| Formula | Space group | Case | Theory | Remark | Volume [Å³/atom] | experimental value |
|---|---|---|---|---|---|---|
| zinc-blende aluminium antimonide | - | pressure: 6 GPa | PET-OMAD-S (machine-learned potential) | - | 26 | AlSb (F-43m) at ambient pressure: volume 28.86 Å³/atom (diffraction) |
| rutile-type silicon(IV) oxide | - | - | non-SCC DFTB (tight binding) | - | 7 | volume 7.75 Å³/atom (diffraction) |
| platinum (Pt) | Fm-3m, no. 225 | pressure: 5 GPa | DFT (PBEsol) | - | 15 | Pt (Fm-3m) at ambient pressure: volume 15.09 Å³/atom (diffraction) |
| rock-salt zirconium(IV) carbide | - | - | SCAN | - | 13 | volume 12.98 Å³/atom (298 K, diffraction) |
| zinc telluride (ZnTe) | P6$_{3}$/mmc, no. 194 | - | DFT (LDA) | - | 22 | ZnTe (F-43m): volume 28.22 Å³/atom (diffraction) |
| KLi$_{3}$I$_{4}$ | Pm-3m, no. 221 | - | PET-OMAD-S (machine-learned potential) | - | 31 | - |
| AlB2-type TiB2 | P6/mmm | +2% biaxial strain in the (0001) plane | DFT (PBEsol) | - | 9 | unstrained TiB2 (P6/mmm): volume 8.59 Å³/atom (diffraction) |
| PtAgCu$_{2}$ | I-4m2, no. 119 | - | DFT (PBEsol) | - | 14 | - |
| wurtzite zinc monoxide | P6$_{3}$mc, no. 186 | (0001) in-plane biaxial strain of -1.6% | PET-MAD-S 1.6 (machine-learned potential) | - | 12 | unstrained ZnO (P63mc): volume 11.90 Å³/atom (293 K, diffraction) |
| Tl$_{2}$InGaSe$_{4}$ | I-42m, no. 121 | - | DFT (PBEsol) | - | 26 | - |
| ZrTaCu$_{2}$ | P-6m2, no. 187 | - | EAM (force field) | doubtful: it relaxed to a cell whose proportions differ from the given one's by over 8% | 16 | - |
| Zr$_{2}$TiN$_{3}$ | P-3m1, no. 164 | - | WC | - | 11 | - |
| hcp elemental lithium | P6$_{3}$/mmc, no. 194 | - | RPBE | - | 21 | volume 21.34 Å³/atom (78 K, diffraction) |
| SrAl$_{2}$Ge$_{2}$ | P-3m1, no. 164 | - | DFT (PBE) | - | 24 | - |
| SnSi$_{2}$ | P3m1, no. 156 | - | DFT (PBEsol) | - | 25 | - |
| Ga$_{3}$P$_{2}$As | I-4m2, no. 119 | - | r²SCAN+rVV10 | - | 21 | - |
| Ca3BN3 | P4/mmm | -1.2% biaxial strain in the (001) plane | MS2 | - | 14 | unstrained Ca3BN3 (P4/mmm): volume 14.78 Å³/atom (diffraction) |
| B2 titanium monoaluminide | Pm-3m, no. 221 | - | EAM (force field) | - | 18 | - |
| rock-salt silver monochloride | Fm-3m, no. 225 | initial space group P21/m | DFT (PBEsol) | - | 20 | volume 21.33 Å³/atom (diffraction) |
| AlB2-type magnesium diboride | P6/mmm, no. 191 | -1% axial strain in the [11-20] direction | PET-OMat-S (machine-learned potential) | - | 10 | unstrained MgB2 (P6/mmm): volume 9.68 Å³/atom (diffraction) |
| Ti2CAs | R-3m | - | DFT (r2SCAN) | - | 13 | - |
| CaF2-type nickel disilicide | - | -0.75% axial strain in the [001] direction | PET-OMat-S (machine-learned potential) | - | 13 | unstrained NiSi2 (Fm-3m): volume 13.17 Å³/atom (diffraction) |
| CuRu$_{3}$ | P4/mmm, no. 123 | - | DFT (PBE) | - | 13 | - |
| B$_{2}$AsBi | P-4m2, no. 115 | - | DFT (r2SCAN) | - | 17 | - |